First-principles data

tetragonal Sr₃Pd₂B₂ON₂ (space group I4/mmm, No. 139) by r2SCAN+rVV10 -> shear modulus 60 GPa, Young's modulus 153 GPa
orthorhombic Sr₂NiPdB₂N₂ (space group Pccm, No. 49) by r²SCAN -> density 5.80 g/cm³, energy above competing phases 39 meV/atom, cohesive energy 5.19 eV/atom, states at Fermi level 0.09 per eV per atom
Hf2BN (space group P63/mmc) by r²SCAN -> formation energy -1.37 eV per atom
Pr2Br5 (space group P21/m) by r2SCAN+rVV10 -> volume 31.1 Å³ per atom
ZrCu2Zn (space group Fm-3m), (210) surface by r²SCAN -> work function 3.78 eV
orthorhombic Li₃AlGeO₅ (space group Pna2₁, No. 33) by HSE06 -> calculated least direct gap 6.09 eV
h-ZrRuAs by r²SCAN -> volume 16.4 Å³ per atom
triclinic AlTi₃O₈ (space group P1̄, No. 2) by r2SCAN+U (remark: the magnetic order is undecided) -> largest atomic moment 0.62 μB, magnetisation 0.09 T, lead of parallel spins over the best other order 0.0 meV per magnetic atom
monoclinic LaSc(BO₃)₂ (space group P2₁, No. 4), (001) face, against: SiC by band alignment (HSE06, as a correction to r2SCAN) (remark: about 0.7 eV more on a face of like energy) -> barrier for holes from cubic SiC by HSE06 1.04 eV, limiting barrier from cubic SiC by HSE06 at the most stable face 1.04 eV
monoclinic RbMgSiTe₃ (space group C2/m, No. 12) by HSE06 -> calculated band gap 2.62 eV
orthorhombic BaB₂Se₆ (space group Cmce, No. 64), (001) face by band alignment (HSE06, as a correction to r2SCAN+rVV10) -> limiting barrier from CdTe by HSE06 0.26 eV, barrier for holes from CdTe by HSE06 at the most stable face 0.26 eV, barrier for electrons from CdTe by HSE06 at the most stable face 0.79 eV
trigonal Zn₁₅SnS₁₆ (space group P3m1, No. 156) by r2SCANh -> volume 20.3 Å³ per atom
orthorhombic ScCu₁₄Al (space group Pmm2, No. 25) by r²SCAN -> bulk modulus 144 GPa
LaLuB2O6 (space group P21/c) by r2SCAN+U ΔSCF, scaled to measurement -> estimated energy of Ce³⁺'s lowest 4f-5d absorption 3.44 eV
orthorhombic Ce₂Ta₂C₃ (space group Cmmm, No. 65) by r²SCAN -> bulk modulus 201 GPa
Mg2GeO4 (space group P4122) by HSE06 -> volume 10.3 Å³ per atom; vs experiment: Mg2GeO4 (Fd-3m): volume = 10.01 Å³/atom (diffraction)
tetragonal Ni₈Pt₈B (space group I4/mmm, No. 139), (102) face by r²SCAN -> adsorption energy of H2O by r2SCAN -0.63 eV, adsorption energy of NH3 by r2SCAN -1.05 eV, adsorption energy of H2O less that of NH3 by r2SCAN 0.41 eV
cubic Hf₄Os₇Ge₆ (space group Im3̄m, No. 229) by r²SCAN -> bulk modulus 236 GPa
triclinic Cs₂C₁₄As₃ (space group P1̄, No. 2) by r2SCAN+rVV10 -> largest atomic moment 0.08 μB, magnetisation 0.01 T, size of the spin polarisation at Fermi level 59 %
Ni2PdGa3 (space group Cmmm), (010) surface, no spin by r²SCAN -> work function 4.19 eV
RhAuGa3 (space group P3m1) by r²SCAN -> density 10.17 g/cm³, energy above competing phases 23 meV/atom, cohesive energy 3.89 eV/atom, states at Fermi level 0.25 per eV per atom
MgCdZnTeO6 (space group Pna21) by HSE06 -> calculated least direct gap 3.27 eV
hexagonal LiBaP (space group P6₃/mmc, No. 194) by HSE06 -> calculated band gap 1.69 eV
cubic Ir₃Cu₃Ga₈ (space group Pm3̄m, No. 221), (110) face by r²SCAN -> surface energy 0.81 J/m²